At the DFT-PBEsol level, IrNiGe in Amm2, orthorhombic shows a N(E) within ~0.2 eV of EF of 0.652 states/eV per atom.
According to DFT-r2SCAN, ordered Ta₀.₂₅Nb₀.₇₅O₂ in Cmmm, orthorhombic has a first-shell Nb bond distance (max.) of 2.177 Å.
Experiment gives unstrained TiO2 (rutile, P42/mnm) a band gap of 3.02 eV. According to GW (G0W0 from PBE), rutile titanium dioxide in P4₂/mnm, tetragonal (+4.5% shear strain between [001] and [100]) has a theoretical energy band gap of 3.09 eV.
According to HSE06@PBE, MgCd₂SeTe₂ in Cm, monoclinic (+1.5% uniaxial strain along [010]) has a theoretical energy band gap of 1.86 eV.
At the DFT-PBEsol level, CrVO₃ in R3c, rhombohedral (+4.5% shear strain between [1-100] and [11-20]) shows a magnetic moment of 0.20 Bohr magnetons per atom.
According to MACE-MPA-0+D3(BJ) (machine-learned potential), YSc₄N₅ in R3̄m, rhombohedral has a lowest zone-centre optic mode frequency (negative when imaginary) of 118.2 cm⁻¹.
At the MACE-MPA-0 (machine-learned potential) level, Cr₃AlN in Pm3̄m, cubic shows a formation enthalpy of -0.28 eV per atom.
According to PBE+U, GdRe₂B₂ in Fddd, orthorhombic has a magnetic moment of 1.41 Bohr magnetons per atom.
According to DFT (LDA), TiV3O8 in C2/m (+2.25% shear strain between [100] and [010]) has a magnetic moment of 0.23 Bohr magnetons per atom.
According to DFT-PBEsol, ordered Sn₀.₀₆₂₅Ge₀.₃₁₂₅Si₀.₆₂₅ in P1, triclinic has a first-shell Sn bond distance (max.) of 2.571 Å.
According to DFT (LDA), CdZnS2 in P3m1 (+0.5% biaxial strain in the (0001) plane) has an effective mass of electrons of 0.14 mₑ.
At the MACE-MPA-0 (machine-learned potential) level, Ti₄CrAlN₂ in P6̄m2, hexagonal shows a bulk elastic modulus of 154 GPa.
At the SCAN level, Zr₄CN₃ in Pm3̄m, cubic shows a N(E) within ~0.2 eV of EF of 0.292 states/eV per atom.
In experiments on CdAl2O4 (Fd-3m), the formation enthalpy is -1917 kJ/mol (298 K, Kubaschewski's thermochemical tables). At the SevenNet-0 (machine-learned potential) level, spinel CdAl2O4 in Fd-3m shows a formation enthalpy of -2.46 eV per atom.
According to optB88-vdW, ordered AlSe₀.₅S₀.₅ in P6̄m2, hexagonal has a direction-averaged hole mass mh (harmonic mean) of 0.513 mₑ.
At the PBE+D3(BJ) level, InGaS2 in P-6m2 (+0.75% biaxial strain in the (0001) plane) shows an a of 3.761 Å, a c of 15.76 Å, a mass per unit volume of 4.279 g/cm³, an avg. NN distance rNN of 2.452 Å, a distance from gallium to the closest atom in its first coordination shell of 2.399 Å and a first-shell Ga bond distance (max.) of 2.460 Å.
At the DFT-r2SCAN level, PbGe₄ in I4̄m2, tetragonal (+1.2% biaxial strain in the (001) plane) shows a theoretical energy band gap of 0.00 eV.
At the DFT (LDA) level, AgInCl₄ in C2/m, monoclinic shows an effective mass of electrons of 0.40 mₑ.
At the DFT-PBEsol level, infinite-layer CaCuO₂ shows a Fermi-level density of states of 0.178 states/eV per atom and a Fermi-surface average of vF of 6.723 10⁵ m/s.
According to DFT (LDA), ordered Sn₀.₂₅Si₀.₇₅ in P3m1, trigonal (+1.6% uniaxial strain along [11-20]) has a mean transverse strain ε_trans of -0.371 %.
At the PW91 level, rhombohedral BiAlO₃ in R3c, rhombohedral shows a theoretical direct band gap of 3.064 eV.
According to SevenNet-l3i5 (machine-learned potential), ordered Ga₀.₅Al₁.₅O₃ in R3, rhombohedral (-2.4% biaxial strain in the (0001) plane) has an energy relative to the unstrained structure of 17.37 meV/atom and an avg. in-plane stress (+ = tension) of -13.24 GPa.
At the DFT-PBEsol level, vacancy-ordered double perovskite cesium hexachlorostannate (+0.8% uniaxial strain along [001]) shows a mass per unit volume of 3.570 g/cm³, an avg. NN distance rNN of 2.718 Å, a distance from chlorine to the closest atom in its first coordination shell of 2.450 Å, a first-shell Cl bond distance (max.) of 2.453 Å and a mean transverse strain ε_trans of -0.233 %.
According to DFT-PBE, GaScO3 in P3m1 has an effective mass of electrons of 0.39 mₑ.
According to PET-MAD-S 1.6 (machine-learned potential), ferroelectric orthorhombic hafnium oxide (+4.5% shear strain between [100] and [010]) has an energy relative to the unstrained structure of 9.314 meV/atom and a shearing stress of 5.913 GPa.
According to PET-OMat-S (machine-learned potential), LiRuGa₂ in Fm3̄m, cubic has a formation enthalpy of -0.34 eV per atom.
According to HSE06@PBE, trigonal GST-147 (remark: doubtful: the step to a band edge, which was taken from another method's bands, may not hold here) has a theoretical direct band gap of 0.252 eV.
According to DFT-PBE, wurtzite aluminum phosphide in P6₃mc, hexagonal (+1% uniaxial strain along [11-20]) has an energy relative to the unstrained structure of 0.775 meV/atom and a uniaxial normal stress (compression negative) of 1.219 GPa.
According to DFT-PBEsol, ordered CGe₀.₅Si₀.₅ in R3m, rhombohedral has a mass per unit volume of 4.621 g/cm³, an avg. NN distance rNN of 1.909 Å, an a of 3.164 Å, a c of 15.51 Å and an average distance from the C site to its 4 nearest neighbors of 1.938 Å.
According to rev-vdW-DF2, HfReS2Se2 in P-6m2 (+2.4% biaxial strain in the (0001) plane) has an εzz (z normal to the (0001) plane) of -0.715 %.
According to SevenNet-l3i5 (machine-learned potential), YFe₂ in P6₃/mmc, hexagonal has a bulk elastic modulus of 96 GPa.
According to AM05, PtLiSi in F4̄3m, cubic has a volume of 15.4 Å³ per atom.